{"formula": "VTa2NbO8", "sg": "#65", "case": "(010) in-plane biaxial strain of -1%", "xc": "rSCAN", "calculated band gap [eV]": 0.00}
{"formula": "NbWS4", "case": "sheet, +2.4% in-plane biaxial strain", "xc": "GFN1-xTB (tight binding)", "density of states within about 0.2 eV of the Fermi level [states/eV per atom]": 0.898, "energy relative to the unstrained cell [meV/atom]": 11.28, "mean in-plane stress, positive in tension [N/m]": 2.157}
{"formula": "wurtzite InSb", "sg": "P63mc", "xc": "PBE+D3(BJ)", "remark": "doubtful", "elastic constant C44 [GPa]": 15.40, "Poisson's ratio (Hill average)": 0.310, "Vickers hardness (empirical estimate) [GPa]": 2.729, "longitudinal speed of sound in a polycrystal [km/s]": 3.422, "transverse speed of sound in a polycrystal [km/s]": 1.796, "elastic Debye temperature [K]": 182.7, "expt.": "InSb (F-43m): Poisson's ratio 0.298 (isotropic average of measured elastic constants), longitudinal speed of sound 3.4 km/s, transverse speed of sound 1.91 km/s (293 K), Debye temperature 202 K; InSb (sphalerite, F-43m): Vickers hardness 220 kgf/mm² (square pyramid, H50)"}
{"formula": "orthorhombic silicon disulfide", "case": "-0.75% strain applied along the [010] axis", "xc": "PBE+D3(BJ)", "lattice constant a [Å]": 5.422, "lattice constant b [Å]": 9.474, "lattice constant c [Å]": 5.522, "density [g/cm³]": 2.159, "mean distance to the nearest neighbour [Å]": 2.140, "shortest distance from Si to its first shell of neighbours [Å]": 2.140, "expt.": "SiS2 (Ibam): a = 5.564 Å (structure determination, on the paper's own axes); unstrained SiS2 (orthorhombic, Ibam): density 2.04 g/cm³"}
{"formula": "CuMn2BiSe4", "sg": "#8", "case": "-2% strain applied along the [010] axis", "xc": "PBEsol", "largest spin moment on one atom [μB]": 3.857, "energy relative to the unstrained cell [meV/atom]": 1.312, "uniaxial stress, positive in tension [GPa]": -0.853}
{"formula": "ordered PbSe0.5Te0.5", "sg": "#166", "case": "at p = 0.5 GPa", "xc": "PBEsol", "volume [Å³ per atom]": 30.4}
{"formula": "rock-salt cesium fluoride", "case": "(001) in-plane biaxial strain of +4.5%", "xc": "LDA", "volume [Å³ per atom]": 26.1, "expt.": "unstrained CsF (Fm-3m): volume 27.11 Å³/atom (diffraction)"}
{"formula": "Na4SnS4", "sg": "P-421c", "xc": "r2SCAN", "calculated band gap [eV]": 2.56, "expt.": "Na4SnS4 (tetragonal, second modification): band gap 3.25 eV"}
{"formula": "cubic Laves phase CaNi2", "xc": "vdW-DF-cx", "volume [Å³ per atom]": 14.7}
{"formula": "TiCrCSi", "sg": "#160", "case": "-1.5% strain applied along the [0001] axis", "xc": "r2SCAN", "volume [Å³ per atom]": 11.8}
{"formula": "Ni (nickel)", "sg": "#139", "xc": "LDA", "remark": "doubtful: the cell is unstable against strain in DFT", "elastic constant C11 [GPa]": 204.5, "elastic constant C12 [GPa]": 296.9, "elastic constant C13 [GPa]": 212.1, "elastic constant C33 [GPa]": 353.3, "elastic constant C44 [GPa]": 157.1}
{"formula": "CsMnP", "sg": "#129", "case": "ferromagnetic (100) planes stacked antiferromagnetically", "xc": "PBEsol", "density of states within about 0.4 eV of the Fermi level [states/eV per atom]": 0.673, "largest spin moment on one atom [μB]": 2.633, "energy relative to the ferromagnetic start [meV per Mn atom]": -7.21, "expt.": "CsMnP (P4/nmm): ordered moment 3.55 μB (for Mn, at 5 K, by neutron diffraction, on a powder)"}